- ZnNbVO6 (Cm), -1% uniaxial strain along [100]: PET-OMat-S (machine-learned potential) total energy per atom referenced to zero strain 0.440 meV per atom, tension-positive uniaxial stress -1.143 GPa
- K2Al2S3Te (#5): PBEsol lowest optical phonon frequency at Γ (imaginary shown as negative) 47.98 cm-1, orientationally averaged electronic relative permittivity εr,∞ 4.457, directionally averaged long-wavelength refractive index 2.111
- SrCoSb (#194): PBEsol+DMFT largest screened d-shell local moment in the paramagnetic phase 1.335 Bohr magnetons, largest instantaneous d-shell magnetic moment 1.641 Bohr magnetons, quasiparticle mass enhancement 6.912
- paraelectric BaAl2O4, [0001] axis strained uniaxially by -1.2%: PET-MAD-S 1.6 (machine-learned potential) volume per atom 15 Å³ per atom [experiment: unstrained BaAl2O4 (P6322): volume = 14.88 Å³/atom (diffraction)]
- Pt4CoAl5 (#123), +4.5% shear deformation between [001] and [100]: HSE06 total magnetic moment per atom 0.1 μ_B/atom
- Rb2K2MgP2 (#166), at the lattice parameters of Rb2K2CdP2: PBEsol compression modulus 16 GPa
- Pd4AuCuSn4 (#6): HSE06 calculated bandgap 0.0 eV
- CuSnSb2 (#122), pressure: 1.5 GPa: WC D(E) averaged from about 0.2 eV below to about 0.2 eV above EF 0.509 states/eV per atom